Computed values

| Compound | Space group | System | Theory | Remark | Calculated band gap E_g [eV] | measured |
|---|---|---|---|---|---|---|
| PbFCl-type NdSF | - | - | r²SCAN | - | 1.31 | optical gap = 2.6 eV (tetragonal, PbFCl type, diffuse reflectance) |
| Cd2Mg4S3Se3 | P3m1, No. 156 | - | HSE12s | - | 2.57 | - |
| AuIn2 intermetallic | Pnma, No. 62 | (010) in-plane biaxial strain of -2% | r²SCAN | - | 0.00 | unstrained AuIn2 (Fm-3m): band gap = 0 eV (a metal, no gap) |
| LaNiBi2 intermetallic | P4/nmm, No. 129 | using the LaNiSb2 cell parameters | HSE06 | - | 0.00 | - |
| AlGaS2Te | P43, No. 78 | - | TASK | - | 3.33 | - |
| V5Ge3 | P63/mcm | +2% uniaxial strain along [1-100] | r²SCAN | doubtful | 0.00 | unstrained V5Ge3 (I4/mcm): band gap = 0 eV (metallic, no gap) |
| HfTiNbSn intermetallic | P4mm, No. 99 | (001) in-plane biaxial strain of -0.8% | HSE06 | - | 0.00 | - |
| Cr2S3Se | P3m1 | -0.5% biaxial strain in the (0001) plane | LDA | - | 0.26 | - |
| SrPtGe3 (strontium platinum germanide) | I4mm, No. 107 | (001) in-plane biaxial strain of -4.5% | vdW-DF-cx | - | 0.00 | unstrained SrPtGe3 (BaNiSn3 type, I4mm): band gap = 0 eV (a metal, no gap) |
| AsS2 | C2/m, No. 12 | - | DSH | - | 1.60 | - |
| PbTi4O9 | C2 | on the lattice of PbGe4O9 | optB88-vdW | - | 2.85 | - |
| C16H4F6N2S2 | P-1, No. 2 | - | HSE06+D3 | - | 3.11 | - |
| AlSeF | C2/m, No. 12 | - | r²SCAN | - | 4.01 | - |
| ZrSn3S7Te | P3m1, No. 156 | using the TiSn3S7Te cell parameters | r2SCAN+rVV10 | - | 0.00 | - |
| GeSb4S7 | P-3m1 | - | HSE06 | - | 0.78 | - |
| Cs2FeBrF6 | I4/mmm, No. 139 | +2.4% strain along [110], no Poisson relaxation | HSE12 | - | 3.74 | - |
| Pd2Ge (palladium germanide) | P63/mmc, No. 194 | - | r²SCAN | - | 0.00 | - |
| Hg2Cd2S3Se | Pmm2, No. 25 | - | CAM-B3LYP | - | 3.55 | - |
| Co2PtPd intermetallic | Pmmm, No. 47 | - | PBEsol+DMFT | - | 0.00 | - |
| Ni2ZrSnO6 | R3 | spins ferromagnetic | HSE06 | - | 4.37 | - |
| Mo4CuGeC2 | P-6m2, No. 187 | using the Mo4AuGeC2 cell parameters | HSE12s | - | 0.00 | - |
| SnB2ZrO6 | R-3, No. 148 | - | HSE06 | - | 4.61 | - |
| B3 MgSe | - | (001) in-plane biaxial strain of +1.5% | HSE06 | - | 3.53 | unstrained MgSe (zinc blende, F-43m): band gap = 4.05 eV (300 K) |
| PbZnSe2 | P4/mmm | - | N12-SX | - | 0.00 | - |